Mg3Zn3SSe5 (space group Cm), (001) plane strained biaxially by +2.25% | LDA | hole conductivity effective mass (directional harmonic mean) 0.375 m₀ | E_strained − E_unstrained 7.620 meV/atom | mean in-plane stress σ_∥ (positive = tensile) 2.253 GPa
potassium cobalt oxide (KCoO2) (space group Cmme), (110) plane strained biaxially by +1% | PBEsol (remark: doubtful) | hole conductivity effective mass (directional harmonic mean) 1.041 m₀
pre-perovskite lead titanium oxide, (001) plane strained biaxially by +0.75% | PBE | hole conductivity effective mass (directional harmonic mean) 1.225 m₀ | E_strained − E_unstrained 0.197 meV/atom | mean in-plane stress σ_∥ (positive = tensile) 0.553 GPa
lead titanium tin oxide (Pb2TiSnO6) (space group I4/m) | SCAN (remark: doubtful) | hole conductivity effective mass (directional harmonic mean) 0.650 m₀
tantalum(V) oxide (space group Pmmn), biaxially strained by +3% in the (100) plane, cell otherwise fixed | PW91 | hole conductivity effective mass (directional harmonic mean) 2.422 m₀
GaAl3P2Sb2 (space group P-4m2), (001) plane strained biaxially by +2% | r²SCAN+D3(BJ) | hole conductivity effective mass (directional harmonic mean) 0.241 m₀ | E_strained − E_unstrained 6.542 meV/atom | mean in-plane stress σ_∥ (positive = tensile) 2.113 GPa
CdInS2Cl (space group P2/m) | r²SCAN | hole conductivity effective mass (directional harmonic mean) 1.028 m₀
matlockite-type BaFCl (space group P4/nmm) | PBE | hole conductivity effective mass (directional harmonic mean) 1.679 m₀ | Voigt–Reuss–Hill shear modulus 18.02 GPa | Young's modulus (Voigt–Reuss–Hill average) 47.14 GPa | c11 67.87 GPa | c12 22.58 GPa [observed: C11 = 71.9 GPa (sound velocities), C12 = 28.2 GPa (sound velocities)]